Fe6Ga (C2/m); DFT-r2SCAN; lattice parameter along the a axis: 7.053 angstrom; lattice parameter b: 4.073 angstrom; lattice parameter c: 6.259 angstrom; density ρ: 8.066 g/cc; mean nearest-neighbor separation: 2.438 angstrom; mean Ga–neighbor distance (14 nearest neighbors): 2.664 angstrom
RhCoTi$_{4}$ (P4/mmm); DFT-r2SCAN; lattice parameter along the a axis: 3.011 angstrom; lattice parameter c: 9.715 angstrom; density ρ: 6.661 g/cc; mean nearest-neighbor separation: 2.630 angstrom; mean Co–neighbor distance (8 nearest neighbors): 2.592 angstrom
Al$_{5}$Ga$_{3}$As$_{4}$Sb$_{4}$ (P1); DFT-PBEsol; lattice parameter along the a axis: 4.193 angstrom; lattice parameter b: 9.349 angstrom; lattice parameter c: 11.08 angstrom
AlAg$_{7}$ (P$\bar{1}$); DFT-r2SCAN; lattice parameter along the a axis: 5.002 angstrom; lattice parameter b: 5.003 angstrom; lattice parameter c: 5.764 angstrom
Ir$_{3}$Zr$_{2}$Mg (P4/mmm); DFT-r2SCAN; lattice parameter along the a axis: 3.323 angstrom; lattice parameter c: 9.234 angstrom; density ρ: 12.76 g/cc; mean nearest-neighbor separation: 2.788 angstrom; shortest interatomic distance: 2.766 angstrom
MgBa$_{2}$SbO$_{6}$ (Fm$\bar{3}$m), Bi$_{Sb}$, 1/4 substitution; DFT-r2SCAN; lattice parameter along the a axis: 8.234 angstrom; avg. dopant–NN distance (6 neighbors): 2.081 angstrom; per-atom volume change ΔV/V$_{0}$: 1.459 %
In$_{7}$Pt$_{3}$ (Im$\bar{3}$m), Cu$_{In}$ (4-fold site), 1/28 substitution; DFT-r2SCAN; lattice parameter along the a axis: 9.474 angstrom; avg. dopant–NN distance (4 neighbors): 2.771 angstrom; per-atom volume change ΔV/V$_{0}$: -0.940 %
Tb2Ni2Sn (P4/mbm); DFT-PBEsol; lattice parameter along the a axis: 7.214 angstrom; lattice parameter c: 3.614 angstrom; density ρ: 9.783 g/cc; mean nearest-neighbor separation: 2.667 angstrom; shortest interatomic distance: 2.488 angstrom; vs lab value: a = 7.326, c = 3.717 Å (single crystal, single-crystal X-ray diffraction)
Mg$_{5}$Si$_{3}$ (I4/mcm), Zn$_{Mg}$ (5-fold site), 1/40 substitution; DFT-PBEsol; lattice parameter along the a axis: 6.737 angstrom; lattice parameter c: 13.45 angstrom; per-atom volume change ΔV/V$_{0}$: -0.263 %
MoSSe, sheet; DFT-r2SCAN; lattice parameter along the a axis: 3.250 angstrom; lattice parameter b: 5.624 angstrom; thickness between the outermost atoms: 3.342 angstrom
Ga$_{4}$In$_{4}$Se$_{7}$Te (P1), Cd$_{In}$ (site 1 of 4), 1/8 substitution; rVV10; lattice parameter along the a axis: 4.002 angstrom; lattice parameter b: 6.987 angstrom; lattice parameter c: 16.90 angstrom; avg. dopant–NN distance (4 neighbors): 2.692 angstrom; per-atom volume change ΔV/V$_{0}$: -0.864 %
LaFAt2 (R3m), S substituting for At (site 1 of 2), 1 in 14; r2SCAN+D3(BJ); lattice parameter along the a axis: 4.282 angstrom; lattice parameter c: 24.72 angstrom; avg. dopant–NN distance (6 neighbors): 2.937 angstrom; per-atom volume change ΔV/V$_{0}$: -0.946 %
HfO$_{2}$ (Pca2$_{1}$), H$_{O}$ (4-fold site), 12.5% H doping; DFT-HSE06; lattice parameter along the a axis: 5.245 angstrom; lattice parameter b: 5.068 angstrom; lattice parameter c: 5.001 angstrom; per-atom volume change ΔV/V$_{0}$: -0.662 %
Ga$_{2}$ScY$_{2}$ (P4/mbm), In$_{Ga}$, 1/12 substitution; DFT-r2SCAN; lattice parameter along the a axis: 7.531 angstrom; lattice parameter c: 4.254 angstrom; mean dopant–nearest-neighbour distance: 2.692 angstrom; per-atom volume change ΔV/V$_{0}$: 1.237 %
NbZr$_{3}$Hf$_{2}$N$_{6}$ (P4mm); DFT-r2SCAN; lattice parameter along the a axis: 3.204 angstrom; lattice parameter c: 13.63 angstrom
H$_{3}$SBr (R3m); HSE06+D3; lattice parameter along the a axis: 5.491 angstrom; lattice parameter c: 9.075 angstrom; density ρ: 2.418 g/cc; mean nearest-neighbor separation: 1.556 angstrom; mean S–neighbor distance (3 nearest neighbors): 1.383 angstrom